Computed values

crystal, space group, system, experiment, functional, remark, result
GeSiC2, R3m, at 4.5 GPa, -, PBE+D3(BJ), -, volume 11.5 Å³/atom
ZrTi3Si4, Cmc2_1, -, -, RPBE, -, N(E) within ~0.4 eV of EF 0.396 states/eV per atom
ScGaN2, P3m1, +5.4% [11-20]/[0001] shear strain, -, PBE, -, average electron effective mass 0.27 m_0
HfZrS3O, Immm, "Imm2 ordering, 57% unlike pairs", -, PBE, -, E_form -1.80 eV atom⁻¹
Bi4SeTe5, -, "2D form, uniaxial strain of +3.6% in the sheet plane, transverse to the shortest primitive vector, no Poisson relaxation", -, PET-OMAD-S+D3(BJ) (machine-learned potential), -, strain energy Es 5.743 meV per atom; 2D uniaxial stress σ (positive in tension) 1.591 N/m
HfVPtSe6, P3m1, -, -, PBE+D3(BJ), -, net magnetic moment μ 0.13 μB/atom
Pb2HfTiO6, R3m, -, -, PBE, doubtful, d_min(Pb–any atom) 2.487 Å
ScPS4, I-4, -, -, LDA, -, hole eff. mass (directional harmonic avg.) 0.805 m_0
orthorhombic ZnSiN2, -, -3% uniaxial deformation along [010], -, HSE06@PBE, -, computed Eg (direct) 5.246 eV
PbFe2SnO6, R3, -, -, PET-OMat-S (machine-learned potential), -, lowest optical-branch frequency at the BZ center (negative for an imaginary mode) 83.89 cm^-1
Ga4TeSe3, P3m1, -0.5% uniaxial deformation along [0001], -, PBE+D3(BJ), without LO-TO splitting, highest optical phonon frequency at Γ 296 cm^-1
LiYPCl, R3m, (0001) in-plane biaxial strain of +2.25%, -, PBE+D3(BJ), -, computed Eg (direct) 2.417 eV
GaAl7N8, P3m1, -, -, GLLB-SC, -, hole eff. mass (directional harmonic avg.) 0.970 m_0
rock-salt InSb, Fm-3m, -, InSb (F-43m): volume = 34.12 Å³/atom (diffraction), PET-MAD-S 1.6 (machine-learned potential), -, volume 28.1 Å³/atom
GaAl3As4, Cm, -, "Ga0.25Al0.75As (alloy, F-43m): band gap = 2.0 eV (300 K, indirect, Schottky barrier photoresponse)", HSE06@PBE, -, computed band-gap energy 2.07 eV
FeNiB, Ima2, under 8 GPa, -, PBE, -, N(E) within ~0.2 eV of EF 0.770 states/eV per atom; DOS spin polarization near EF -32.11 %; maximum spin magnetic moment on a single atom 1.791 μB
InAlN2, R3m, -, -, PBE, without LO-TO splitting, highest optical phonon frequency at Γ 700 cm^-1
ZrTiO4, P-4m2, -, "ZrTiO4 (alloy, Pbcn): band gap = 3.65 eV (diffuse reflectance at room temperature)", SCAN, -, computed band-gap energy 2.95 eV
SnGeSSe, Pmc2_1, (001) in-plane biaxial strain of +2%, -, optB88-vdW, -, volume 26.9 Å³/atom
BaSrCd4Si4, Cm, -, -, PBEsol, -, volume 22.6 Å³/atom
In2GaScN4, I-4, +1.6% biaxial strain in the (100) plane, -, PBEsol, -, computed band-gap energy 1.43 eV
Heusler Cu2CoSn, -, -, a = 5.98 Å (Cu2AlMn type (L21)), PBEsol, not the ground state, "mass density 9.517 g/cm3; mean nearest-neighbor separation 2.585 Å; lattice parameter a 5.969 Å; ⟨dNN⟩ (Co site, 8-fold coordination) 2.585 Å"
osbornite (TiN), -, (001) in-plane biaxial strain of -1.5%, "unstrained TiN (rock-salt (B1), Fm-3m): band gap = 0 eV (a metal, no gap)", PBEsol, -, computed band-gap energy 0.00 eV
WMoS4, P-6m2, +1% biaxial strain in the (0001) plane, "unstrained WMoS4 (alloy, P63/mmc): band gap = 1.4 eV (photoluminescence at ambient conditions)", PBE+D3(BJ), -, computed band-gap energy 0.78 eV
Ir2ZnB2, I4/mmm, -3.6% biaxial strain in the (001) plane, -, PBE, doubtful, strain energy Es 28.37 meV per atom
PtNi6CuAl8, Pmmm, -1.5% uniaxial deformation along [001], -, LDA, -, computed band-gap energy 0.00 eV
Mo2SeS3, -, "sheet, -0.8% biaxial strain in its plane", -, GLLB-SC, -, hole eff. mass (directional harmonic avg.) 0.579 m_0
In3GaN3As, Pm, -1.2% uniaxial strain along [100], -, r2SCAN, -, distance from arsenic to the furthest atom in its first coordination sphere 2.503 Å; avg. transverse strain εT 0.378 %
Cu4Mn4PAs3, Amm2, +1% biaxial strain in the (001) plane, -, MACE-MPA-0 (machine-learned potential), not the ground state, volume 14.2 Å³/atom
β-Si3N4, P63/m, -, "Si3N4 (amorphous): electron mass = 0.5 m_e (film, approximate value)", PBE, -, average electron effective mass 0.50 m_0
Pt2GeSi, Pmn2_1, (010) in-plane biaxial strain of -1%, -, PBEsol, -, N(EF) 0.230 states/eV per atom; strain energy Es 2.206 meV per atom; mean in-plane stress (negative in compression) -2.288 GPa
TaMnRuAl, F-43m, -, -, r2SCAN, -, N(E) within ~0.2 eV of EF 0.730 states/eV per atom; average Fermi velocity 2.286 10⁵ m/s; DOS spin polarization near EF -96.43 %; maximum spin magnetic moment on a single atom 1.130 μB